Simulation summary

| Crystal | Symmetry | System | lab value | Functional | Result |
|---|---|---|---|---|---|
| HgZnS2 | R3m | - | - | PBEsol | calculated band gap E_g 0.35 eV |
| Ti5S8 | C2/m | -1.2% biaxial strain in the (001) plane | - | TPSS | density of states within about 0.4 eV of the Fermi energy 0.542 states/eV per atom |
| Ba2TiTaO6 | P4/mmm | -2% biaxial strain in the (100) plane | - | PBE | cell parameter along the c axis 7.996 Å; crystal density 7.580 g/cm³; average nearest-neighbor distance 2.156 Å; shortest bond length from Ba to its first coordination sphere 2.750 Å; maximum distance from Ba to its first-shell neighbors 2.944 Å; strain perpendicular to the (100) plane 1.272 % |
| vacancy-ordered double perovskite Cl₆Cs₂Mo | Fm3̄m | - | volume = 29.58 Å³/atom (293 K, diffraction) | PBE | cell volume per atom 32.9 Å3/atom |